DFT results

We ran HSE06 on a neutral N self-interstitial in monoclinic Hf5CrN6 in P2/m (24-atom supercell, elemental reference states) (remark: doubtful: it includes the strain energy of another functional's geometry) and found that its formation energy is 2.58 eV. We ran r2SCAN+rVV10 on the (001) orthorhombic YTaN2O surface in Pnma (11.0 Å thick film) and found that its calculated band gap is 2.21 eV. In the lab, bulk YTaN2O (alloy, Pnma) shows a band gap of 2.1 eV (diffuse reflectance).